Measurements on CuCrO2 (R-3m) find a volume of 10.91 Å³/atom (diffraction). When copper(I) chromite (space group R3̄m) is calculated with r2SCAN+rVV10, the volume is 11 Å³/atom.
When H-phase Ti₂AlC is calculated with BEEF-vdW, the volume is 14 Å³/atom.
In experiments on UN (Fm-3m), the volume is 14.56 Å³/atom (diffraction). When rock-salt uranium mononitride is calculated with r2SCANh, the volume is 15 Å³/atom.
When Cs5P5Se12 (P-4) is measured, the volume is 33.46 Å³/atom (292 K, diffraction). We ran DFT (PBEsol) on Cs₅P₅Se₁₂ (space group P4̄) and found that its volume is 33 Å³/atom.
Measurements on Ba2YInTe5 (Cmc21) find a volume of 35.49 Å³/atom (153 K, diffraction). When Ba₂YInTe₅ (space group Cmc2₁) is calculated with r2SCAN+D3, the volume is 36 Å³/atom.
In experiments on CeB6 (Pm-3m), the volume is 10.11 Å³/atom (100 K, diffraction). We ran vdW-DF2 on CeB6 (space group Pm-3m) and found that its volume is 10 Å³/atom.
Measurements on FeCr2O4 (Fd-3m) find a volume of 10.50 Å³/atom (diffraction). When iron(II) chromite (space group Fd3̄m) is calculated with HSEsol, the volume is 10 Å³/atom.
Experimentally, Sr2YNbO6 (P21/c) has a volume of 14.05 Å³/atom (293 K, diffraction). When Sr2YNbO6 (space group P21/c) is calculated with RPBE, the volume is 15 Å³/atom.
Measurements on Fe2GeO4 (Fd-3m) find a volume of 10.63 Å³/atom (diffraction). We ran PBE+D3 on brunogeierite (iron(II) orthogermanate) (remark: D3 may have made this false) and found that its volume is 11 Å³/atom.
As measured, NbSbO4 (Pna21) has a volume of 13.47 Å³/atom (diffraction). When stibiocolumbite (NbSbO₄) is calculated with RPBE, the volume is 15 Å³/atom.
As measured, TaCl3 (Fd-3m) has a volume of 41.17 Å³/atom (diffraction). When tantalum(III) chloride (space group C2/m) is calculated with r2SCAN+D3, the volume is 23 Å³/atom.
When Ba3GeS5 (Pnma) is measured, the volume is 27.49 Å³/atom (296 K, diffraction). We ran revTPSS on Ba₃GeS₅ (space group Pnma) and found that its volume is 28 Å³/atom.
In the lab, InGaO3 (P63/mmc) shows a volume of 11.42 Å³/atom (diffraction). When hexagonal InGaO3 (space group P63/mmc) is calculated with HSE06+D3, the volume is 11 Å³/atom.
When SnP₂S₆ (space group R3) is calculated with PBE0, the volume is 26 Å³/atom.
In experiments on CsAu (Pm-3m), the volume is 38.60 Å³/atom (293 K, diffraction). When CsCl-type caesium auride (space group Pm3̄m) is calculated with HSE06 hybrid DFT, the volume is 42 Å³/atom.
Experiment gives NaAl11O17 (P63/mmc) a volume of 10.53 Å³/atom (diffraction). When NaAl11O17 (space group P63/mmc) is calculated with MS2, the volume is 11 Å³/atom.